Computed values

Compound  Space group  System  Functional  Remark  Result  lab value
rhombohedral Sc2In3N5  #160  neutral In-site vacancy (site 1 of 3), 30-atom simulation cell, with respect to the elemental phases  AM05  doubtful: it includes the strain energy of another functional's geometry  E_f 6.38 eV  -
PbGe3O8  P2  -  DFT-HSE06  -  calculated E_g 2.51 eV  -
monoclinic Cu2MgZnP4O14  #5  -  DFT-PBEsol  doubtful: two programs disagree under PBEsol  magnetization M 0.09 μB/atom  -
orthorhombic ScHfPt4Si2  #38  neutral antisite Hf on the Pt sublattice (site 2 of 2), 32-atom simulation cell, with respect to the elemental phases  DFT-r2SCAN  -  E_f 1.93 eV  -
FeF2  Pa-3  -  DFT-r2SCAN  -  largest local spin magnetic moment μ_spin 3.728 Bohr magnetons  FeF2 (rutile, P42/mnm): ordered moment 4.05 μB (powder, for Fe, neutron diffraction)
Ti4In2C  I41/amd  Nb substituting for Ti (13-fold site), 1 in 16  DFT-r2SCAN  -  a 4.202 Å; c-axis lattice parameter 25.89 Å; average distance from the dopant site to its nearest neighbor 2.218 Å; change in cell volume per atom 0.194 %  -
Sn2Ge3  C2/m  B substituting for Ge (site 2 of 3), 1 in 18  optPBE-vdW  doubtful: it includes the strain energy of another functional's geometry  energy of substitution 1.50 eV  -
orthorhombic zirconium(IV) selenide (ZrSe2)  #29  (100) slab, 10.0 Å thick film  PET-OMat-S (machine-learned potential)  -  surface energy γ 0.65 J m⁻²  -
Rb3TaSe3Te  Cmc21  -  DFT-HSE06  -  E_form -1.17 eV/atom  -
cubic Sc3TiN4  #221  Cd replacing Sc, 16.7% Cd-doped  DFT-r2SCAN  -  a 4.490 Å; average distance from the impurity site to the 6 nearest atoms 2.331 Å; change in cell volume per atom 3.790 %  -
Zr2Sn3MoSe12  P312  -  rev-vdW-DF2  -  mass per unit volume 5.819 g/cc; average nearest-neighbor distance 2.666 Å; a 6.653 Å; c-axis lattice parameter 11.78 Å; mean bond length at the Sn site for 6-fold coordination 2.775 Å; mean bond length at the Mo site for 6-fold coordination 2.567 Å  -
L12 Fe3Pt  #221  Mn replacing Fe, 1 of 24 replaced  DFT-PBEsol  -  near-Fermi-level density of states (DOS, window half-width ≈ 0.4 eV) 1.275 states/eV per atom; spin polarization near the Fermi level -21.80 %; total spin moment m_s of the cell 64.92 Bohr magnetons; largest local spin magnetic moment μ_spin 2.985 Bohr magnetons  -